First-principles data

The (10-11) surface plane of rubidium(I) oxide (Rb2O) (space group R-3m, no. 166) (18.2 Å film) was studied in PBE, where its electron affinity equals 1.48 eV.

A two-dimensional structure of Bi4S3Te3 was studied in LAK, where its electron affinity equals 4.78 eV.

Within vdW-DF-cx, a two-dimensional structure of YBi2SbS6 (space group Cm, no. 8) (1 layer) (remark: doubtful) is found to have an electron affinity of 4.94 eV.

Within PBE, a GaAlN2(11-20) slab (space group P3m1, no. 156) (9.5 Å film) is found to have an electron affinity of 3.58 eV.

Within r2SCAN+D4, an InGaAs2(11-20) slab (space group P3m1, no. 156) (6.3 Å film) is found to have an electron affinity of 4.35 eV.

a Ga2Al2SiO8(001) slab (space group C2/m, no. 12) (22.4 Å film) was studied in PBEsol, where its electron affinity equals 4.83 eV.

The (11-20) surface of GaAlPSb (space group P3m1) (8.2 Å film) was studied in PBE+D3(BJ), where its electron affinity equals 3.82 eV.

Within PBE+D3(BJ), a two-dimensional structure of MoSSe (space group C2/m, no. 12) (2 layers) is found to have an electron affinity of 4.10 eV.

Within PBE, the (0001) surface plane of tripotassium phosphide (K3P) (space group P63/mmc, no. 194) (5.1 Å film) is found to have an electron affinity of 1.83 eV.

a SrCd2As2(10-11) slab (space group P-3m1, no. 164) (6.8 Å film) was studied in PBEsol, where its electron affinity equals 3.21 eV.

A sheet of ZnPS3 (space group C2/m) (2 layers) was studied in HSE06@PBE, where its electron affinity equals 3.43 eV.

Within HSE06@PBE, the (10-10) surface of wurtzite BP (space group P63mc) (11.0 Å film) is found to have an electron affinity of 4.11 eV.

A sheet of alpha-GeSe (space group Pnma) (2 layers) was studied in r2SCAN, where its electron affinity equals 3.47 eV. In experiments on GeSe (Pnma), the electron affinity is 4.27 eV (ionisation energy less the band gap).

Within PBE, the (010) surface of SnSi2Ge3 (space group Imm2) (6.1 Å film, hydrogen-capped) is found to have an electron affinity of 3.33 eV.

Within PBEsol, a two-dimensional structure of PtSSe (space group P3m1, no. 156) (1 layer) (remark: doubtful) is found to have an electron affinity of 4.08 eV.

The (11-20) surface of Cd2Zn3S5 (space group R3m) (7.8 Å film) was studied in PBEsol, where its electron affinity equals 3.96 eV.